YScTa₂O₈ (P2, no. 3) by MACE-MPA-0 (machine-learned potential) → bulk modulus 145 GPa
InGaAlSb₃ (P1, no. 1), neutral vacant In site (site 2 of 2), 24-atom simulation cell, with respect to the elemental phases by DFT (PBEsol) → formation energy 1.9 eV
Ge₄Si₃C(112̄0) (P3m1, no. 156), 7.5 Å thick layer by DFT-LDA → ionization energy 4.8 eV
CdHgZnSe₃(112̄0) (P3m1, no. 156), 6.4 Å thick layer by HSE06 hybrid DFT → calculated band gap 2.1 eV
ordered Ge₀.₅Si₂.₅N₄ (Pm, no. 6), C replacing N (site 1 of 8), C doping level: 6.25% by HSE06 hybrid DFT → calculated widest gap near the Fermi level 2.182 eV, calculated gap between filled and empty levels 1.961 eV, net spin moment of the cell 1 μB, largest spin moment on one atom 0.394 μB
SnGeSb₄Te₈ (C2/m, no. 12) by rev-vdW-DF2 → lattice constant a 27.52 Å, lattice constant b 4.329 Å, lattice constant c 7.519 Å, density 6.329 g/cm³, mean distance to the nearest neighbour 3.031 Å, β of the conventional cell 95.40 °
hcp Mg(101̄0) (P6₃/mmc, no. 194), 5.5 Å thick layer by DFT (PBEsol) → mean distance to the nearest neighbour 3.090 Å, distance between the film's outermost nuclei 3.428 Å, shortest distance between two atoms 3.090 Å
SrAlInS₄ (Ama2, no. 40) by DFT (PBE) → hole mass (harmonic mean over directions) 1.017 m_e, energy of mixing from SrIn2S4 and SrAl2S4 in the Cccm structure 7.173 meV/atom
IrCoSi2, (001) film, about 9 Å thick, with Pt for the outermost Ir by WC → density of states within about 0.2 eV of the Fermi level 0.430 states/eV per atom
MnNi₃, (111)-cut slab, film thickness ~8 Å by DFT (PBE) → calculated band gap 0.0 eV
GaPO₄(100) (I4̄, no. 82), 7.4 Å thick layer by SCAN → calculated smallest direct gap 3.675 eV; vs measured: bulk GaPO4 (P3121): band gap = 7.1 eV
FeI2 (P-3m1), Ag substituting for Fe, 1 in 8 by rev-vdW-DF2 → substitution energy -0.2 eV
LiAgTe(110) (F4̄3m, no. 216), 11.5 Å thick layer by PBE+D3(BJ) (remark: doubtful: it includes the strain energy of another functional's geometry) → surface energy 0.5 J/m²
Na4BrCl3 (Pm-3m) by DFT (PBEsol) → bulk modulus 25 GPa
c-Si(111), 12.6-Å-thick slab passivated with hydrogen by HSE06 hybrid DFT → electron affinity 3.5 eV
AuCuO₄F₂ (C2, no. 5), free-standing 2D crystal, 2-layer slab by PBE+D3(BJ) → ionization energy 7.0 eV
BaSr₂Ti₃O₉ (P4/mmm, no. 123), neutral O self-interstitial, simulation box of 30 atoms by DFT (PBEsol) (remark: doubtful: the cell's symmetry or starting geometry may have kept it from a lower structure) → calculated widest gap near the Fermi level 0.425 eV, calculated gap between filled and empty levels 0.425 eV
Ga3AlN2P2 (Cm) by DFT-LDA (remark: doubtful: it includes the strain energy of another functional's geometry) → formation energy -0.5 eV per atom
CoNiSi₄ (P4/mmm, no. 123), -1% biaxial strain in the (001) plane by DFT-LDA → density of states within about 0.4 eV of the Fermi level 0.190 states/eV per atom
ordered Hf₀.₅Ti₀.₅N (P2/m, no. 10), neutral vacant Hf site (site 2 of 2), 24-atom simulation cell, with respect to the elemental phases by rev-vdW-DF2 (remark: doubtful: it includes the strain energy of another functional's geometry) → formation energy 3.1 eV
Pb2SSe (R-3m), (11-20) surface, 4.3 Å film by HSE06 hybrid DFT → calculated smallest direct gap 2.485 eV; vs measured: bulk PbS0.5Se0.5 (alloy, Fm-3m): band gap = 0.33 eV (300 K)
ThPd₂Si₂(100) (I4/mmm, no. 139), 10.4 Å thick layer by r2SCAN meta-GGA → surface energy 1.8 J/m²
Cd₂ZnTe₃ (P3m1, no. 156), neutral vacant Zn site (site 2 of 2), simulation box of 36 atoms by DFT (PBE) (remark: doubtful: the moment doesn't fit the electron count, so bands are partly filled on this k-mesh) → calculated widest gap near the Fermi level 0.487 eV, calculated gap between filled and empty levels 0.000 eV
H5AsP2O10 (P-1) by r2SCAN meta-GGA → electron effective mass 0.93 electron masses